Simulation summary

We ran DFT-r2SCAN on the Ga_Al defect in rhombohedral Al2Mo5Ti [R-3m, #166] (sublattice concentration 1/8) and found that its lattice constant a is 4.432 Å, its lattice constant c is 21.69 Å, its mean distance from the doped site to its 14 nearest neighbours is 2.896 Å and its change in volume per atom is -0.075 %.
We ran DFT-PBEsol on monoclinic Co3Ir2Ru2 [Cm, #8] and found that its lattice constant a is 4.557 Å, its lattice constant b is 2.633 Å, its lattice constant c is 14.70 Å, its density is 14.46 g/cm³, its mean distance to the nearest neighbour is 2.540 Å and its mean distance from Ir to its 12 nearest neighbours is 2.621 Å.
We ran DFT-r2SCAN on cubic Ir6Ti2B [Fm-3m, #225] and found that its lattice constant a is 7.898 Å.
We ran DFT-r2SCAN on rhombohedral Al7Pd2Y3 [R-3m, #166] and found that its lattice constant a is 5.492 Å and its lattice constant c is 25.92 Å.
We ran DFT-r2SCAN on Ga4N2PAs [Cm] and found that its lattice constant a is 13.34 Å, its lattice constant b is 3.539 Å and its lattice constant c is 6.163 Å.
We ran DFT-HSE06 on monoclinic In2Ag2SiSe6 [Cc, #9] and found that its lattice constant a is 12.85 Å, its lattice constant b is 7.595 Å and its lattice constant c is 12.78 Å. In the lab, it shows a = 12.668, b = 7.457, c = 12.613 Å (on the paper's own axes).
We ran DFT-HSE06 on orthorhombic Bi2Co2TaSc [Pmn21, #31] and found that its lattice constant a is 4.290 Å, its lattice constant b is 8.584 Å, its lattice constant c is 6.075 Å, its density is 11.31 g/cm³, its mean distance to the nearest neighbour is 2.531 Å and its shortest distance between two atoms is 2.404 Å.
When the Bi_Ge defect (9-fold site) in orthorhombic Ca5Ge3H [Fmmm, #69] (sublattice concentration 1/12) is calculated with DFT-r2SCAN, the lattice constant a is 10.97 Å, the lattice constant b is 10.97 Å, the lattice constant c is 14.52 Å, the mean distance from the doped site to its nearest neighbour is 2.810 Å and the change in volume per atom is 1.593 %.
We ran DFT-r2SCAN on vanadium substituting for Sc (4-fold site) in orthorhombic Co2Sc5Te [Fmmm, #69] (sublattice concentration 1/20) and found that its lattice constant a is 9.494 Å, its lattice constant b is 9.586 Å, its lattice constant c is 13.76 Å, its mean distance from the doped site to its 4 nearest neighbours is 2.326 Å and its change in volume per atom is -1.473 %.
When cubic GaAgPtMg [F-43m, #216] is calculated with DFT-r2SCAN, the lattice constant a is 6.323 Å, the density is 10.43 g/cm³, the mean distance to the nearest neighbour is 2.738 Å and the shortest distance between two atoms is 2.738 Å.
We ran r2SCAN+D3(BJ) on the Br_Se defect (site 2 of 4) in monoclinic Ta7Se12 [C2/m, #12] (sublattice concentration 1/24) and found that its lattice constant a is 5.945 Å, its lattice constant b is 10.29 Å, its lattice constant c is 13.16 Å, its mean distance from the doped site to its 4 nearest neighbours is 2.695 Å and its change in volume per atom is 0.153 %.
We ran DFT-r2SCAN on the Ge_Pd defect (site 1 of 2) in D022 Pd3Nb [I4/mmm, #139] (3.7% Ge substitution) and found that its lattice constant a is 3.900 Å, its lattice constant c is 8.039 Å, its mean distance from the doped site to its 12 nearest neighbours is 2.806 Å and its change in volume per atom is 0.121 %.